DFT results

When tetragonal TaVSi2As2 (P4mm, tetragonal) is calculated with PBEsol, the volume is 14.9 Å³/atom.
We ran PBEsol on hexagonal FrCsMn2Br6 (P-6m2, hexagonal) (remark: not the ground state) and found that its volume is 31.8 Å³/atom.
We ran PBEsol on Ca3Mg4Sc (P4/mmm) and found that its volume is 28.1 Å³/atom.
We ran PBEsol on orthorhombic ScAu3 (Pmmn, orthorhombic) and found that its volume is 17.4 Å³/atom.
When tetragonal Ta5W (P4/mmm, tetragonal) is calculated with PBEsol, the volume is 17.3 Å³/atom.
We ran PBEsol on orthorhombic SrSiO3 (Pna2_1, orthorhombic) and found that its volume is 16.9 Å³/atom. Measurements on SrSiO3 (C2/c) find a volume of 14.92 Å³/atom (293 K, diffraction).
When TaNb5 (F-43m) is calculated with MACE-MPA-0 (machine-learned potential), the volume is 18.9 Å³/atom.
We ran MACE-MPA-0 (machine-learned potential) on monoclinic Fe3Co2Ni5 (P2/m, monoclinic) and found that its volume is 11.3 Å³/atom.
We ran r2SCAN on EuF3 (Pnma) and found that its volume is 12.8 Å³/atom. Experimentally, it has a volume of 12.74 Å³/atom (diffraction).
When Hf4NiPd7Sn4 (P-43m) is calculated with PET-OMat-S (machine-learned potential), the volume is 17.7 Å³/atom.
We ran r2SCAN on RhCo4Pt3 (C2/m) and found that its volume is 13.2 Å³/atom.
We ran PET-OMat-S (machine-learned potential) on trigonal Cs2FeF6 (P-3m1, trigonal) and found that its volume is 19.2 Å³/atom.